DFT results

Task: estimate the PBEsol, Reuss's bound at 300 K result for the cadmium tin antimonide CdSnSb$_{2}$ (No. 115).
Answer: PBEsol-calculated K$_{Reuss}$ at room temperature 41.9 GPa

Q: What does PBEsol, Reuss's bound at 300 K give for CuSi$_{2}$P$_{3}$ (No. 44)?
A: The PBEsol-calculated K$_{Reuss}$ at room temperature is 102 GPa.

Task: estimate the PBEsol, Reuss's bound at 300 K result for intermetallic Li$_{3}$RhHg$_{4}$ (No. 229).
Answer: PBEsol-calculated K$_{Reuss}$ at room temperature 68.5 GPa

Task: estimate the PBEsol, Reuss's bound at 300 K result for the lanthanum ruthenium phosphide LaRu$_{2}$P$_{2}$ (No. 139).
Answer: PBEsol-calculated K$_{Reuss}$ at room temperature 103.9 GPa
Measurements on it find a bulk modulus of 105 GPa (ThCr2Si2-type tetragonal (uncollapsed), single crystal, high-pressure single-crystal x-ray diffraction).

Q: What does PBEsol, Reuss's bound at 300 K give for niobium hemicarbide (Nb$_{2}$C) (No. 164)?
A: The PBEsol-calculated K$_{Reuss}$ at room temperature is 227 GPa.

Q: What does PBEsol, Reuss's bound at 300 K give for Na3TbCd2Pb2 (Fmm2)?
A: The PBEsol-calculated K$_{Reuss}$ at room temperature is 31.8 GPa.

Task: estimate the PBEsol, Reuss's bound at 300 K result for ordered Sr$_{0.75}$Ca$_{0.25}$Sn$_{4}$ (No. 44).
Answer: PBEsol-calculated K$_{Reuss}$ at room temperature 42.3 GPa

Q: What does PBEsol, Reuss's bound at 300 K give for intermetallic Yb$_{2}$Pb (No. 194)?
A: The PBEsol-calculated K$_{Reuss}$ at room temperature is 38 GPa.

Q: What does PBEsol, Reuss's bound at 300 K give for the calcium platinum silicide CaPtSi$_{3}$ (No. 107)?
A: The PBEsol-calculated K$_{Reuss}$ at room temperature is 106.4 GPa.

Q: What does PBEsol, Reuss's bound at 300 K give for the samarium thorium nitride SmThN$_{2}$ (No. 166)?
A: The PBEsol-calculated K$_{Reuss}$ at room temperature is 167 GPa.

Q: What does PBEsol, Reuss's bound at 300 K give for intermetallic Mg$_{2}$Rh (No. 139)?
A: The PBEsol-calculated K$_{Reuss}$ at room temperature is 54 GPa.

Q: What does PBEsol, Reuss's bound at 300 K give for Zr$_{2}$BN (No. 63)?
A: The PBEsol-calculated K$_{Reuss}$ at room temperature is 209 GPa.

Q: What does PBEsol, Reuss's bound at 300 K give for intermetallic TbHg (No. 221)?
A: The PBEsol-calculated K$_{Reuss}$ at room temperature is 70.3 GPa.

Q: What does PBEsol, Reuss's bound at 300 K give for Zr$_{5}$Ge$_{3}$C (No. 193)?
A: The PBEsol-calculated K$_{Reuss}$ at room temperature is 140.5 GPa.

Task: estimate the PBEsol, Reuss's bound at 300 K result for ScSiB (No. 109).
Answer: PBEsol-calculated K$_{Reuss}$ at room temperature 147 GPa

Q: What does PBEsol, Reuss's bound at 300 K give for PrBr (P63/mmc)?
A: The PBEsol-calculated K$_{Reuss}$ at room temperature is 45 GPa.

Q: What does PBEsol, Reuss's bound at 300 K give for PaIr3 (Pm-3m)?
A: The PBEsol-calculated K$_{Reuss}$ at room temperature is 278 GPa.

Task: estimate the PBEsol, Reuss's bound at 300 K result for intermetallic BaAu$_{5}$ (No. 191).
Answer: PBEsol-calculated K$_{Reuss}$ at room temperature 92 GPa

Q: What does PBEsol, Reuss's bound at 300 K give for YPd2Ge2 (I4/mmm)?
A: The PBEsol-calculated K$_{Reuss}$ at room temperature is 116.9 GPa.

Q: What does PBEsol, Reuss's bound at 300 K give for intermetallic YSc (No. 227)?
A: The PBEsol-calculated K$_{Reuss}$ at room temperature is 44 GPa.

Task: estimate the PBEsol, Reuss's bound at 300 K result for LaAcC4 (C2/m).
Answer: PBEsol-calculated K$_{Reuss}$ at room temperature 89 GPa

Q: What does PBEsol, Reuss's bound at 300 K give for Zr5HgBi3 (P63/mcm)?
A: The PBEsol-calculated K$_{Reuss}$ at room temperature is 107.1 GPa.

Q: What does PBEsol, Reuss's bound at 300 K give for the lanthanum yttrium ruthenium boride LaYRu$_{4}$B$_{4}$ (No. 22)?
A: The PBEsol-calculated K$_{Reuss}$ at room temperature is 181.2 GPa.